Calculated properties

Measurements on C6H4Br2O2Se (Pc) find a volume of 13.96 Å³/atom (120 K, diffraction).
Q: What does r²SCAN+D3(BJ) give for C6H4Br2O2Se (Pc)?
A: The volume per atom is 13.8 Å³ per atom.

Q: What does r2SCAN give for Ag3PS4 (I-42m) (-3% biaxial strain in the (001) plane, other dimensions held)?
A: The elastic strain energy is 17.18 meV atom⁻¹ and the average in-plane normal stress (+ tensile, − compressive) is -4.474 GPa.

Measurements on MoS2 (R3m) at ambient pressure find a volume of 17.68 Å³/atom (diffraction).
Q: What does HSE06+D3(BJ) give for 1T-MoS2 (at 1 GPa)?
A: The volume per atom is 16.1 Å³ per atom.

Task: estimate the PET-OMAD-S+D3(BJ) (machine-learned potential) result for C10H10Fe (P21/c).
Answer: volume per atom 8.5 Å³ per atom

Task: estimate the MACE-MPA-0 (machine-learned potential) result for NdRh2Cd (Pmma).
Answer: bulk modulus K 67 GPa

Q: What does PET-OMat-S (machine-learned potential) give for MnFe4Pt15 (P4/mmm)?
A: The c44 is 104.1 GPa, the polycrystalline Poisson's ratio ν (Hill average) is 0.325, the aggregate compressional wave velocity V_P is 4.151 km s⁻¹, the transverse elastic wave velocity in the polycrystal is 2.112 km s⁻¹ and the Debye temperature from elastic wave velocities is 286.1 K.

In the lab, unstrained ScCuO2 (3-layer polytype, R-3m) shows an optical gap of 3.88 eV (powder, UV-vis absorption spectra).
Q: What does GW (G0W0@r²SCAN) give for 3R-ScCuO2 (+4.5% biaxial strain in the (0001) plane)?
A: The calculated direct band gap is 3.430 eV.

Q: What does PET-MAD-S 1.6 (machine-learned potential) give for SrBiF5 (Immm) (remark: without LO-TO splitting)?
A: The top zone-centre optical mode is 474 cm⁻¹.

Q: What does DD-RSH-CAM give for Ba2PbWO6 (C2/m) (on the lattice of Ba2CaWO6)?
A: The calculated bandgap is 2.59 eV.

Q: What does SevenNet-0 (machine-learned potential) give for Cd3S2Te (P63mc)?
A: The bulk modulus K is 42 GPa.

Task: estimate the HSE06 result for AgZn2GaO4 (I-42m) (at 16 GPa).
Answer: volumetric strain -11.81 %

Q: What does PET-MAD-S 1.6+D3(BJ) (machine-learned potential) give for In3AlP3As (P3m1) (-1.5% biaxial strain in the (0001) plane)?
A: The elastic strain energy is 5.150 meV atom⁻¹ and the average in-plane normal stress (+ tensile, − compressive) is -2.275 GPa.

Q: What does r²SCAN+D3(BJ) give for TcF6 (R-3) (at 1 GPa)?
A: The volumetric strain is -5.668 %.

Q: What does PBEsol give for Li2HgSnS2Se2 (Fmm2)?
A: The bulk modulus K is 37 GPa.

Task: estimate the PET-MAD-S 1.6 (machine-learned potential) result for vacancy-ordered double perovskite Cs2PtCl6 (Fm-3m) (+0.8% uniaxial strain along [110]).
Answer: elastic strain energy 0.089 meV atom⁻¹ and tension-positive uniaxial stress 0.126 GPa

Q: What does PBEsol give for Mg2SiGeO6 (P1) (remark: doubtful: it relaxed to a cell whose proportions differ from the given one's by over 8%)?
A: The calculated bandgap is 0.65 eV.